{"compound": "ordered Sc0.625Al0.375N", "space_group": "#6", "system": "Pm configuration, 33% heteroatomic pairs", "method": "GGA-PBE", "ΔEf [eV/atom]": -1.6}
{"compound": "Ti2TaZrSi4", "space_group": "#47", "method": "GGA-PBEsol", "a [Å]": 3.650, "b-axis lattice constant [Å]": 4.433, "c-axis length [Å]": 7.586, "calculated density [g/cm3]": 6.496, "average nearest-neighbor distance [Å]": 2.616, "shortest Zr–X distance (X in the first shell) [Å]": 2.665}
{"compound": "Li2MgMn3O8", "space_group": "R-3m", "system": "-1.2% uniaxial strain along [0001]", "method": "PET-OMat-S (machine-learned potential)", "volume per atom [Å^3/atom]": 10}
{"compound": "Rb6O2ClI", "space_group": "#123", "method": "MACE-MPA-0 (machine-learned potential)", "remark": "without LO-TO splitting", "top zone-centre optical mode [cm-1]": 282}
{"compound": "ordered In0.5Ga0.5N", "space_group": "#156", "system": "under +1.2% shear between [0001] and [1-100]", "experiment": "In0.5Ga0.5N (alloy, wurtzite, P63mc): band gap = 1.75 eV (film, 295 K, optical absorption)", "method": "DFT-LDA", "computed energy band gap [eV]": 0.5}
{"compound": "GaAlSc2Mg2O8", "space_group": "#6", "method": "GGA-PBE", "remark": "doubtful: it includes the strain energy of another functional's geometry", "ΔEf [eV/atom]": -2.9}
{"compound": "WMo3S8", "space_group": "P-6m2", "method": "PBE+D3(BJ)", "C13 [GPa]": 10.85, "C33 [GPa]": 65.60, "C44 [GPa]": 21.24, "ν (Hill average)": 0.205}
{"compound": "LiPd2FeO4", "space_group": "C2/m", "system": "+3% biaxial strain in the (010) plane, other dimensions held", "method": "GGA-PBEsol", "computed energy band gap [eV]": 0.0}
{"compound": "AlGaIn2As4", "space_group": "#6", "method": "GGA-PBE", "shortest Ga–X distance (X in the first shell) [Å]": 2.503, "distance from gallium to the furthest atom in its first coordination sphere [Å]": 2.557}
{"compound": "alpha-cesium chloride", "experiment": "band gap = 8.2 eV", "method": "MS2", "computed minimum direct band gap [eV]": 5.863}
{"compound": "MoHfN2F2", "space_group": "#115", "system": "lattice fixed to that of HfZrN2F2", "method": "rVV10", "maximum local spin moment [μ_B]": 1.798}
{"compound": "Al3Cu", "space_group": "I4/mmm", "method": "GGA-PBE", "density of states N(E) averaged over approximately EF ± 0.2 eV [states/eV per atom]": 0.343, "average Fermi velocity [10⁵ m/s]": 12.79, "Drude plasma energy ħω_p averaged over directions [eV]": 10.29, "intraband plasma frequency ωp (E ∥ ab) [eV]": 10.45, "c-axis Drude plasma frequency [eV]": 9.976, "⟨ρλ⟩ (orientational average) [10⁻¹⁶ Ω m²]": 6.359}
{"compound": "ordered Sn0.2Si0.8C", "space_group": "#160", "system": "-1.2% isotropic strain within the (10-10) plane", "method": "GFN1-xTB (tight binding)", "strain energy per atom [meV/atom]": 4.625, "average in-plane stress (tensile positive) [GPa]": -5.388}
{"compound": "CaF2 (calcium fluoride)", "space_group": "#58", "experiment": "CaF2 (Fm-3m): smallest direct gap = 12.1 eV (far-UV reflectance)", "method": "HSE06@PBE", "computed minimum direct band gap [eV]": 9.099}
{"compound": "Al3InC3", "space_group": "#187", "system": "ε_[0001] = +0.5%, uniaxial", "method": "DFT-LDA", "density of states N(E) averaged over approximately EF ± 0.2 eV [states/eV per atom]": 0.272}
{"compound": "Ag4AsF", "space_group": "#166", "system": "at 10 gigapascals", "method": "r²SCAN", "density of states N(E) averaged over approximately EF ± 0.2 eV [states/eV per atom]": 0.143}
{"compound": "Fe2AsI", "system": "freestanding sheet, +1% in-plane uniaxial strain perpendicular to the shortest lattice vector, other dimensions fixed", "method": "GGA-PBE", "remark": "doubtful", "work function φ [eV]": 5.2}
{"compound": "RbZn4As3", "space_group": "P4/mmm", "system": "+1.5% biaxial strain in the (001) plane, other dimensions held", "method": "PET-OMat-S (machine-learned potential)", "remark": "without LO-TO splitting", "top zone-centre optical mode [cm-1]": 206}
{"compound": "BiMn2SbO6", "space_group": "R3", "method": "r²SCAN", "remark": "doubtful: it includes the strain energy of another functional's geometry", "ΔEf [eV/atom]": -1.7}
{"compound": "ordered Sn0.25Si0.75O2", "space_group": "#65", "system": "lattice fixed to that of GeSi3O8", "method": "GGA-PBEsol", "hole effective mass mh* harmonically averaged over directions [m_e]": 1.287}
{"compound": "GaInLu2O6", "space_group": "#164", "system": "lattice fixed to that of Sc2InGaO6", "method": "WC", "computed energy band gap [eV]": 1.4}
{"compound": "Al2GaN3", "space_group": "#156", "system": "-0.5% isotropic strain within the (0001) plane", "method": "PET-OMAD-S (machine-learned potential)", "strain energy per atom [meV/atom]": 0.717, "average in-plane stress (tensile positive) [GPa]": -2.170}
{"compound": "GeSiO4", "space_group": "Cmmm", "system": "+3.38% shear strain between [001] and [100]", "method": "WC", "computed minimum direct band gap [eV]": 3.038}
{"compound": "L12 Ni3Fe", "space_group": "Pm-3m", "system": "+1.2% biaxial strain in the (001) plane", "experiment": "unstrained Ni3Fe (Pm-3m): volume = 11.14 Å³/atom (diffraction)", "method": "EAM (force field)", "volume per atom [Å^3/atom]": 11}
{"compound": "ordered In0.5Sc0.5N", "space_group": "#160", "method": "PET-OMat-S (machine-learned potential)", "shear modulus (VRH average) [GPa]": 48.76, "polycrystalline Young's modulus (Hill) [GPa]": 129.9, "C11 [GPa]": 209.1, "C12 [GPa]": 98.11, "C13 [GPa]": 82.02, "C33 [GPa]": 215.7}
{"compound": "Ti2CuAl", "space_group": "Cmmm", "system": "at 6 GPa", "method": "r²SCAN", "a [Å]": 5.319, "b-axis lattice constant [Å]": 7.631, "c-axis length [Å]": 2.847, "calculated density [g/cm3]": 5.354, "average nearest-neighbor distance [Å]": 2.659, "shortest Cu–X distance (X in the first shell) [Å]": 2.659}
{"compound": "ordered Sn0.5Si0.5O2", "space_group": "#3", "system": "(001) plane strained biaxially by +2%, remaining dimensions unchanged", "method": "PET-MAD-S 1.6+D3(BJ) (machine-learned potential)", "strain energy per atom [meV/atom]": 2.010, "average in-plane stress (tensile positive) [GPa]": 1.060}
{"compound": "K2PdCl4 (potassium tetrachloropalladate)", "space_group": "#123", "experiment": "volume = 28.77 Å³/atom (diffraction)", "method": "GGA-PBEsol", "volume per atom [Å^3/atom]": 29}
{"compound": "ordered Al1.5Ga0.5O3", "space_group": "#146", "system": "at 12 gigapascals", "experiment": "Al1.5Ga0.5O3 (alloy, R-3c): band gap = 7.88 eV (film, XPS energy-loss onset)", "method": "GW (G₀W₀@PBE)", "computed energy band gap [eV]": 8.0}
{"compound": "In4P3N", "space_group": "#215", "method": "LAK", "computed energy band gap [eV]": 0.3}
{"compound": "anatase-type tin dioxide", "experiment": "SnO2 (P42/mnm): electron mass = 0.3 m_e (density-of-states)", "method": "GGA-PBE", "average electron effective mass [m_e]": 0.22}
{"compound": "BaZnF4 (barium zinc fluoride)", "space_group": "#166", "system": "at 5 gigapascals", "method": "DFT-LDA", "computed minimum direct band gap [eV]": 4.970}